Computed values

Cu₄Al₃ in R-3 was studied in r²SCAN, where its volume equals 12.6 Å³ per atom. Zn₈In₇AlP₈S₈ in R3m was studied in B3LYP, where its volume equals 23.6 Å³ per atom. Within r²SCAN, Bi₂ZnB₂O₇ in Pba2 is found to have a volume of 12.2 Å³ per atom. Experimentally, Bi2ZnB2O7 (Pba2) has a volume of 12.13 Å³/atom (293 K, diffraction). Within r²SCAN, BaSr₃Bi₂O in I4mm is found to have a volume of 33.2 Å³ per atom. Within r2SCAN+U, Fe₃TiO₆ in P1 is found to have a volume of 10.4 Å³ per atom. Within r2SCAN+rVV10, olivine-type Mg₂SiS₄ in Pnma (NM calculation) is found to have a volume of 19.8 Å³ per atom. AgGe₃Te₄ in Pm was studied in r²SCAN, where its volume equals 26.5 Å³ per atom. Within r²SCAN, NdGa₃ in P6₃/mmc is found to have a volume of 20.5 Å³ per atom. Within r²SCAN, Sc2Ni6Si in C2/m is found to have a volume of 12.6 Å³ per atom. Nb₅Pd in Cmmm was studied in r²SCAN, where its volume equals 17.4 Å³ per atom. Within r2SCANh, Bi₁₂GeO₂₀ in I23 is found to have a volume of 15.9 Å³ per atom. Experimentally, Bi12GeO20 (I23) has a volume of 15.82 Å³/atom (diffraction). Within HSEsol, Ba₁₆Hf₃Ti₁₂SiO₄₈ in I4mm is found to have a volume of 12.7 Å³ per atom.